DFT results

According to LAK, C54 TiSi2 in Fddd has a bulk modulus of 155 GPa. As measured, TiSi2 (Fddd) has a bulk modulus of 148.9 GPa (single crystal, Hill average of Nakamura's measured elastic constants).